Calculated properties

At the r2SCAN level, FePdAl2 [P4/mmm] shows a calculated band gap of 0.00 eV.

According to r2SCAN+rVV10, CrAs [Fm-3m] has a calculated band gap of 0.00 eV. Measurements on CrAs (Pnma) find a band gap of 0 eV (a metal, no gap).

According to HSE06, RbTlI2Br2 [Pnma] has a calculated band gap of 2.58 eV.

According to r2SCAN, Zr5GaBi [P21/m] has a calculated band gap of 0.00 eV.

According to r2SCAN, MnFeHfN3 [Pnma] (nonmagnetic calculation) has a calculated band gap of 0.00 eV.

At the HSE06 level, ordered Sn0.75Ge0.25 [P-4m2] shows a calculated band gap of 0.00 eV.

At the r2SCAN level, Cr2Ga3Si [Cmce] shows a calculated band gap of 0.00 eV.

According to r2SCAN+rVV10, IrV2O7 [C2] has a calculated band gap of 0.00 eV.

At the r2SCAN level, NdMnSbO [P4/nmm] (remark: 4f levels left out) shows a calculated band gap of 0.61 eV.

According to HSE06, Li3Y2InF12 [C2/c] has a calculated band gap of 7.62 eV.

At the r2SCAN level, MgCdZnO3 [P3m1] shows a calculated band gap of 0.00 eV.

At the HSE06 level, In4Ga3P3Se6 [F222] shows a calculated band gap of 1.32 eV.